DFT results

PBE run on HfZrO4 (P21), (001) surface, 15.6 Å film finished: theoretical energy band gap = 3.3 eV
PBE+D3(BJ) run on ordered W0.5Mo0.5SSe (P3m1, no. 156), neutral missing W atom (next to 6 Se), 36-atom simulation cell finished: average displacement of first-nearest-neighbor atoms away from the defect site = -0.103 angstrom, largest displacement magnitude among host-lattice atoms = 0.112 angstrom
PBE run on As1 Ga1 In1 N1 (Pmm2, no. 25) finished: volume per atom = 20 Å^3/atom
MACE-MPA-0 (machine-learned potential) run on Ga2AlAs2Sb (P3m1) finished: formation energy from the elements = -0.3 eV atom⁻¹
PET-OMat-S (machine-learned potential) run on Mo1 Si6 W2 (C222, no. 21) finished: shear modulus (VRH average) = 128.1 GPa, Young's modulus (Voigt–Reuss–Hill average) = 318.7 GPa
LDA run on ordered SnS0.5Se0.5 (Pmc2_1, no. 26), two-dimensional (2D) nanosheet, 2 ML (remark: doubtful) finished: valence band maximum below the vacuum level = 4.5 eV
LDA run on ScInGa2N4 (P2/m) (remark: doubtful: it includes the strain energy of another functional's geometry) finished: formation energy from the elements = -0.7 eV atom⁻¹
PBE+D3(BJ) run on ordered Sn0.5Ge0.5Se2 (C2/m, no. 12), two-dimensional (2D) nanosheet, 2 ML finished: average distance from each atom to its closest neighbor = 2.608 angstrom, thickness between the outermost atoms = 9.075 angstrom, mean interlayer d-spacing = 5.941 angstrom
PBE run on Hf2 N6 Ta3 Zr1 (P-62m, no. 189), (10-10) facet, 9.2 Å thick film finished: surface energy σ = 2.4 J m-2
LDA run on Au2 Hg6 O3 S1 (Pmm2, no. 25) (remark: doubtful: it includes the strain energy of another functional's geometry) finished: energy of mixing ΔE_mix (reference states: AuHg3O2 and AuHg3S2, both in space group Pmma) = 35.81 meV atom⁻¹
vdW-DF-C09 run on Al5 Ga1 P1 Sb5 (Pm, no. 6) finished: harmonic average of the effective mass of holes over crystal directions = 0.150 m₀
MS2 run on 2H-WTe2, two-dimensional (2D) nanosheet, thickness 1 layer finished: valence band maximum below the vacuum level = 4.8 eV
HSE06@PBE run on Ga2S2Se (Imm2), (100) surface, 7.5 Å film finished: valence band maximum below the vacuum level = 6.8 eV
PBEsol run on C1 O2 (P3_121, no. 152), B-for-C substitution, 1 out of 9 finished: lattice parameter a = 4.084 angstrom, unit-cell parameter c = 4.606 angstrom, mean distance between the dopant and its 4 nearest neighbours = 1.460 angstrom, change in cell volume per atom = 2.322 %
LDA run on Ge6 Pb3 Si8 Sn3 (Pm, no. 6) (remark: doubtful: it includes the strain energy of another functional's geometry) finished: energy of mixing ΔE_mix (reference states: Sn3Ge3Si4 and Pb3Ge3Si4, both in space group Cm) = 1.736 meV atom⁻¹
MACE-MPA-0 (machine-learned potential) run on tetragonal CsAuCl3 perovskite (I4/mmm, no. 139) finished: volume per atom = 33 Å^3/atom; vs experiment: volume = 30.49 Å³/atom (diffraction)
PBE run on Co1 Ni1 Si4 (P4/mmm, no. 123), Mn-for-Ni substitution, 1 out of 4 finished: density of states within about 0.4 eV of the Fermi energy = 0.342 states/eV per atom, near-EF spin polarization = -5.29 %, total spin moment ms of the cell = 0.426 μB, maximum site-projected spin moment = 0.348 μB
SevenNet-0 (machine-learned potential) run on Al2 Ga1 N3 (Cm, no. 8), Ti-for-Ga substitution (site 2 of 2), 1 out of 6 finished: energy of substitution = -1.7 eV
PBE run on Al1 O4 Ta1 (C2/m, no. 12), (110) facet, 7.2 Å thick film finished: conduction band minimum below the vacuum level = 3.2 eV
MACE-MPA-0 (machine-learned potential) run on Ag3 In4 Sb1 (Pm, no. 6) finished: formation energy from the elements = 0.0 eV atom⁻¹
PBE+D3(BJ) run on willemite-II Si3N4 (I-43d), neutral Si vacancy, 28-atom cell, N-rich (remark: doubtful: it includes the strain energy of another functional's geometry) finished: formation enthalpy = 7.9 eV
PBE run on Al1 In1 O3 (R3c, no. 161) finished: static εr = 14
mBJ run on Sc4AlN5 (Immm), O substituting for N (site 2 of 3), 10% O finished: theoretical widest band gap in the vicinity of the Fermi level = 1.448 eV, theoretical E_gap (HOMO-LUMO) = 0.000 eV
LDA run on Mg1 O4 Sn3 (P2_1/m, no. 11), neutral missing Sn atom (site 3 of 3), 32 atoms per supercell, pure elements as reference (remark: doubtful: it includes the strain energy of another functional's geometry) finished: formation enthalpy = 2.4 eV